First-principles data

Crystal  Space group  System  Method  Remark  Result  experiment
NiAs-type TiTe  P63/mmc  -  PBEsol  -  V/N 20.4 A^3/atom  volume 20.34 Å³/atom (diffraction)
sodium yttrium fluoride (NaYF₄)  No. 166  -  LDA  -  ρ_calc 4.059 g/cm^3; average nearest-neighbor distance ⟨d_NN⟩ 2.210 angstrom; a-axis lattice constant 3.822 angstrom; c lattice constant 18.23 angstrom; mean bond length between the Y site and its 8 nearest neighbours 2.230 angstrom  NaYF4 (β, fluorite structure, Fm-3m): density 3.87 g/cm³ (298 K)
rhombohedral perovskite NbKO₃  -  -0.5% uniaxial strain along [11-20]  PBE  -  lowest zone-center optical phonon frequency (negative if imaginary) 173.1 1/cm; mean high-frequency relative permittivity 5.130; directionally averaged long-wavelength refractive index 2.265  unstrained NbKO3 (Amm2): electronic permittivity 4.69, refractive index 2.3
hafnium zirconium chloride (HfZrCl₈)  No. 3  -1% biaxial strain in the (100) plane  PBE+D3(BJ)  doubtful  average electron effective mass 5.52 m_0  -
GePbCSn  No. 115  -1.6% biaxial strain in the (001) plane  PBE+D3(BJ)  -  V/N 23.6 A^3/atom  -
sodium aluminum silicide (NaAlSi)  No. 129  -0.75% uniaxial strain along [001]  LDA  -  V/N 19.7 A^3/atom  unstrained NaAlSi (P4/nmm): volume 21.03 Å³/atom (diffraction)
calcium hafnium cadmium carbide (Ca₃Hf₃Cd₂C₂)  No. 115  -1.5% biaxial strain in the (001) plane  PBEsol  doubtful: the average over energy may be far from the value at the Fermi level itself, and can even change the other way  mean density of states in a window of roughly ±0.2 eV centred on E_F 0.828 states/eV per atom  -
Si₃Sb₄  No. 227  -  MACE-MPA-0 (machine-learned potential)  -  bulk modulus B 49 GPa  -
Li₂SbNbO₆  No. 148  -  PET-OMAD-S (machine-learned potential)  -  V/N 10.5 A^3/atom  -
Ga₄P₃As  No. 166  -  PBEsol  -  mean density of states in a window of roughly ±0.2 eV centred on E_F 0.468 states/eV per atom  -
magnesium zinc oxide (MgZnO₂)  No. 160  -  PBEsol  -  G_H 42.43 GPa; E_Hill 114.9 GPa; elastic modulus C11 212.1 GPa; elastic modulus C12 103.2 GPa; elastic modulus C13 82.51 GPa  -
CuAu-ordered AlGaN₂  No. 115  -  PBEsol  -  lowest zone-center optical phonon frequency (negative if imaginary) 251.5 1/cm; mean high-frequency relative permittivity 5.186; directionally averaged long-wavelength refractive index 2.277; birefringence Δn (n_e − n_o) -0.006  Al0.5Ga0.5N (alloy, P63mc): electronic permittivity 4.4 (film, in the basal plane, infrared ellipsometry)
Pb2ZrTiO6  P4/mmm  started as P4/mmm  WC  doubtful: it includes the strain energy of another functional's geometry  ΔE_f -2.41 eV per atom  -
Pb2SSe  R-3m  -  PBE  doubtful: it includes the strain energy of another functional's geometry  energy relative to the Amm2 phase -50.09 meV atom⁻¹  -
Ba2MnVO6  Pmm2  +1.5% biaxial strain in the (001) plane  CHGNet 0.3.0 (machine-learned potential)  -  strain energy E_s 2.693 meV atom⁻¹; average in-plane stress (tensile positive) 2.023 GPa  -
RbAgO  I4/mmm  -  HSE06@PBE  -  calculated energy band gap 2.98 eV  -
NiGeC  No. 216  -  PBEsol  -  ΔE_f 1.02 eV per atom  -
Cu  Fm-3m  -  LDA  doubtful  bulk modulus B 201 GPa  bulk modulus 140 GPa (fcc)
fluorite CdF₂  -  -  TPSS  -  calculated energy band gap 3.47 eV  band gap 7.8 eV (an indirect gap, at an unstated temperature)
WRuO4  Cmmm  -3% biaxial strain in the (010) plane  PBEsol  -  mean density of states in a window of roughly ±0.2 eV centred on E_F 0.441 states/eV per atom  -
Fe-Pd-Mn compound Fe₂PdMn  No. 156  +1% biaxial strain in the (0001) plane  PBEsol  not the ground state; doubtful  mean density of states in a window of roughly ±0.2 eV centred on E_F 1.189 states/eV per atom; average electron speed at the Fermi level 2.670 10⁵ m/s; spin polarisation of the electronic states near the Fermi level -12.19 %; highest spin moment of any atom 2.300 Bohr magnetons; strain energy E_s 3.138 meV atom⁻¹; average in-plane stress (tensile positive) 4.261 GPa  -
Mn-Rh compound MnRh  No. 221  -2% biaxial strain in the (001) plane  PBE  -  V/N 13.8 A^3/atom  unstrained MnRh (Pm-3m): volume 14.20 Å³/atom (diffraction)
W₂SSeTe₂  No. 156  -  GLLB-SC  -  m_h* (harmonic average over directions) 0.868 m_0  -
rhenium boride (Re₃B)  No. 63  at 12 GPa  rSCAN  -  mean density of states in a window of roughly ±0.2 eV centred on E_F 0.526 states/eV per atom  -